chalcopyrite zinc germanium diphosphide, Ni dopant on a Zn site (NiZn), on 1 of 8 sublattice sites / DSH (remark: doubtful) / calculated maximum gap around the Fermi energy: 0.661 eV / calculated gap between the highest occupied and lowest unoccupied levels: 0.000 eV / net spin magnetisation per cell: 2 μ_B / max. atomic spin moment m_s: 1.341 μ_B; vs experiment: undoped ZnGeP2 (I-42d): band gap 2.0 eV (single crystal, absorption edge and electroreflectance)
Li₂ThBr₆ (P-31m), two-dimensional crystal, 2 ML / r2SCAN+D3(BJ) / cleaving energy: 0.2 J m-2
YScCu₂ (P4/mmm) / PET-OMat-S (machine-learned potential) (remark: without LO-TO splitting) / top zone-centre optical mode: 201 cm⁻¹
Ca₂RhPdN (P4/mmm) / r2SCAN / density of states within about 0.4 eV of the Fermi energy: 0.418 states/eV per atom